Formula & Space group & System & Theory & Remark & Magnetization M [μB/atom] & experimental value \\
\hline
Fe2CoNi & I4/mmm & - & r²SCAN & - & 1.94 & - \\
manganese zirconium oxide (MnZrO3) & R-3 & at the lattice parameters of MnTiO3 & GGA-PBEsol & - & 0.00 & - \\
intermetallic CrNiAg4 & P6222 & - & GGA-PBE & - & 0.67 & - \\
antiperovskite Co3SnC & Pm-3m & -2.4% biaxial strain in the (001) plane & GGA-PBEsol & - & 0.24 & - \\
copper cadmium tin oxide (Cu2CdSnO4) & P-3m1 & +1.5% (0001) biaxial strain, out-of-plane dimension fixed & DFT-LDA & - & 0.07 & - \\
Mn3HgSTe3 & P3m1 & - & GGA-PBEsol & - & 1.83 & - \\
MnHgSe2 & Cm & - & LDA+U & - & 0.00 & - \\
copper zinc tin oxide (Cu2ZnSnO4) & P-3m1 & +1.5% (0001) biaxial strain & GGA-PBEsol & doubtful & 0.07 & - \\
tantalum titanium vanadium oxide (TaTi2VO8) & Pmmm & at the lattice parameters of TaTi2NbO8 & r²SCAN & - & 0.16 & - \\
LaDyAl2O6 & R32 & - & GGA-PBEsol & - & 0.50 & - \\
lanthanum chromium germanide (LaCrGe3) & P63/mmc & - & DFT-LDA & - & 0.25 & saturation moment per atom = 0.25 μB (hexagonal) \\
Ni & Im-3m & - & DFT-LDA & - & 0.55 & Ni (bcc, Im-3m): saturation moment per atom = 0.52 μB (film under 3.5 nm thick on GaAs(001)) \\
YSmCuO4 & I4mm & on the lattice of LaSmCuO4 & GGA-PBE & - & 0.70 & - \\
intermetallic Pt3Fe & Pm-3m & at the lattice parameters of Pt3Sn & PW91 & - & 1.11 & unstrained Pt3Fe (disordered fcc, Fm-3m): saturation moment per atom = 1 μB (disordered by cold working, low temperature) \\
vanadium rhodium oxide (V2Rh4O9) & Pbam & - & PBE+U & - & 0.40 & - \\
NiAs-type CrSb & - & +3.6% (10-10) biaxial strain & GGA-PBEsol & - & 1.38 & - \\